HSE06 run on V₄Pd(010) surface (Fmmm, no. 69), 8.5 Å film (remark: doubtful: it includes the strain energy of another functional's geometry) finished: surface energy = 2.36 J/m²
r2SCAN+rVV10 run on Zr₂RhAu₆(100) surface (C2/m, no. 12), 12.0 Å film finished: density of states within about 0.2 eV of the Fermi level = 0.617 states/eV per atom
HSE12s run on TiAl3-type Pd3In (I4/mmm), Y substituting for In, 12.5% Y finished: density of states within about 0.4 eV of the Fermi level = 0.267 states/eV per atom
SOGGA run on TaWC2 (P-6m2), (11-20) surface, 7.4 Å film finished: work function = 4.36 eV
r2SCAN run on FeAl₆ (Cmcm, no. 63) finished: lattice constant a = 7.374 Å, lattice constant b = 6.410 Å, lattice constant c = 8.687 Å [measured: a = 7.437 Å (diffraction, on the paper's own axes)]
PBEsol run on Ca₃Pd₂Sn₃(010) surface (C2/m, no. 12), 11.5 Å film finished: computed band gap = 0.00 eV
HISS run on BaIrNiCu(112̄0) surface (R3m, no. 160), 8.4 Å film finished: density of states within about 0.2 eV of the Fermi level = 0.318 states/eV per atom
SCAN+rVV10 run on TaNi₂P₂, slab cut parallel to the (112̄0) plane, about 15 Å thick (on the ordered crystal's own axes), with Pt for the outermost Ni finished: density of states within about 0.2 eV of the Fermi level = 0.512 states/eV per atom
PBEsol run on TiNb₃CN₃ (R3m, no. 160) finished: energy of formation = -1.24 eV per atom
SCAN+rVV10 run on Ca₂ZrO₄(010) surface (Pbam, no. 55), 14.7 Å film (remark: doubtful: it includes the strain energy of another functional's geometry) finished: surface energy = 1.45 J/m²
PBEsol run on YScNi₂Zn (Imm2, no. 44) finished: elastic Debye temperature = 323.2 K
TM run on Y₄Zn₃Al (R3̄m, no. 166) (remark: doubtful: it includes the strain energy of another functional's geometry) finished: energy of formation = -0.36 eV per atom
r2SCAN+rVV10 run on γ-MoC, point defect Co_{Mo}, 1 in 18 finished: density of states within about 0.4 eV of the Fermi level = 0.266 states/eV per atom
PBEsol run on TiVSn (I4/mmm, no. 139) finished: lowest optical phonon at the zone centre (negative if imaginary) = 88.73 cm⁻¹
r2SCAN run on CaLaSe₂ (P4/mmm, no. 123), point defect K_{La}, 12.5% K finished: density of states within about 0.4 eV of the Fermi level = 0.309 states/eV per atom
SevenNet-0+D3(BJ) (machine-learned potential) run on Sr₄PbO₅ (I4, no. 79), neutral point defect Sr_{Pb}, 40-atom cell, from the pure elements finished: defect formation energy = -3.55 eV